Simulation summary

LDA run on graphite (C) (P63/mmc, No. 194) finished: volume per atom = 9 Å³/atom [experimental value: volume = 8.82 Å³/atom (diffraction)]
PBE run on hexagonal HfWN2 (P-6, No. 174) finished: volume per atom = 12 Å³/atom
r2SCAN run on TaS2, I substituting for S in a sheet, 1 in 24 (remark: doubtful) finished: work function Φ = 6.0 eV
EAM (force field) run on orthorhombic FePtNi2 (110) surface (Pmmm, No. 47), 8.4 Å slab finished: surface energy = 2.2 J m-2
optB88-vdW run on monoclinic ordered SnS0.5Te0.5 (010) surface (Cm, No. 8), 8.5 Å slab finished: VBM depth below vacuum = 4.8 eV
PBEsol run on monoclinic ordered Hf0.5Ti0.5O2 (P21, No. 4) finished: volume per atom = 10 Å³/atom
PET-OMat-S (machine-learned potential) run on Ba2Mg4Pb3Sb (P-4m2) (remark: doubtful: the cell and its end members may not have kept one structure) finished: mixing enthalpy with respect to P4/nmm BaMg2Pb2 and P4/nmm BaMg2Sb2 = 17.49 meV per atom
AM05 run on rhombohedral NaMoSO (R3m, No. 160) finished: density of states within about 0.2 eV of the Fermi energy = 0.396 states/eV per atom, mean magnitude of the group velocity on the Fermi surface = 4.510 10⁵ m/s
SevenNet-0+D3(BJ) (machine-learned potential) run on monoclinic ScAl5N6 (010) surface (C2/m, No. 12), 8.8 Å slab finished: surface energy = 3.9 J m-2
HSE06@PBE run on trigonal La2O2Se (11-20) surface (P-3m1, No. 164), 4.0 Å slab finished: calculated band gap = 3.5 eV
PBE run on CoAl2O4 (Fd-3m), neutral Al-on-Co antisite, 28-atom cell (remark: doubtful: the moment doesn't fit the electron count, so bands are partly filled on this k-mesh) finished: net magnetic moment of the simulation cell (spin only) = 2.774 μ_B, highest spin magnetic moment among all atomic sites = 2.358 μ_B
PBE run on B20 NiSi (001) surface (P213, No. 198), 8.9 Å slab (remark: doubtful: it includes the strain energy of another functional's geometry) finished: surface energy = 0.8 J m-2
PBEsol run on Nb2HfO6 (P42/mnm), (001) surface, 13.4 Å film finished: average nearest-neighbor distance ⟨d_NN⟩ = 1.983 Å, extent of the slab's atomic coordinates along the surface normal = 12.15 Å, minimum interatomic distance = 1.927 Å
r2SCAN run on hexagonal Zn2Sn3O8 (P63mc, No. 186), N(O) center (next to 3 Sn), substitution level 1/16 finished: length of lattice vector a = 6.291 Å, lattice constant c = 9.261 Å, average distance from the dopant site to its 3 nearest neighbors = 2.091 Å, relative change in mean atomic volume = 0.330 %
PBEsol run on tetragonal CdSnHg2TeS3 (I4/mmm, No. 139) (remark: doubtful) finished: density of states within about 0.4 eV of the Fermi energy = 0.248 states/eV per atom
PBEsol run on hexagonal CdIn3 (0001) surface (P63/mmc, No. 194), 10.8 Å slab (remark: doubtful) finished: N(E_F) = 0.411 states/eV per atom
PBE run on Sc2PtZn, (110) film, about 9 Å thick, with Mg for the outermost Sc finished: density of states within about 0.2 eV of the Fermi energy = 0.513 states/eV per atom
LDA run on ringwoodite (Mg2SiO4) finished: formation energy = -3.0 eV per atom [experimental value: formation enthalpy = -2127 kJ/mol (ringwoodite, 298 K)]
PBE run on rhombohedral GaAlS3 (R3c, No. 161) finished: electron effective mass m* = 0.15 m₀
HSE06@PBE run on In2GaAlO6 (R3) finished: calculated largest gap near E_F = 3.383 eV, calculated energy gap between occupied and unoccupied states = 3.383 eV
revPBE run on orthorhombic ordered Zr0.25Ti1.75N (010) surface (Amm2, No. 38), 10.5 Å slab (remark: doubtful: it includes the strain energy of another functional's geometry) finished: surface energy = 2.3 J m-2
PBE run on trigonal WSeTe (P-3m1, No. 164), 2D slab, 2-layer finished: EA = 4.0 eV
PW91 run on tetragonal GePb2 (I-4m2, No. 119) (remark: doubtful: it includes the strain energy of another functional's geometry) finished: formation energy = 0.3 eV per atom
PBEsol run on rhombohedral Ga2Al3As4Sb (11-20) surface (R3m, No. 160), 4.1 Å slab finished: surface energy = 0.6 J m-2